Simulation summary

monoclinic TaBiBa₂O₆ / CAM-B3LYP / calculated minimum vertical band gap 6.508 eV / median energy of optical excitations 11.54 eV; vs expt.: TaBiBa2O6 (R-3): band gap 3.2 eV (film, 40 nm, optical absorption)
Sn₅Fe₄Si₃ (space group C2) / MACE-MPA-0 (machine-learned potential) (remark: without LO-TO splitting) / highest phonon wavenumber at q = 0 (without LO–TO splitting) 350 cm⁻¹
RuPtNi4Si6 (space group Pmm2) / HSEsol / calculated band gap 0.00 eV
Mn₂S₃ (manganese(III) sulfide) (space group R3̄c), external pressure of 6 GPa / HSE12 / calculated band gap 0.00 eV